Formula, Symmetry, Case, Theory, Mean atomic volume [A^3/atom], measured
pyrite-type platinum diantimonide, Pa-3, -, PBEsol, 22, volume = 22.28 Å³/atom (diffraction)
ordered Hf0.5Ti0.5Ge0.5Si1.5, C2, +1% uniaxial strain along [100], PBEsol, 15, -
rhombohedral LaGaO3, R-3c, started as R3c, MACE-MPA-0+D3(BJ) (machine-learned potential), 12, volume = 11.91 Å³/atom (diffraction)
LaInAs, I41md, -, PBE, 28, -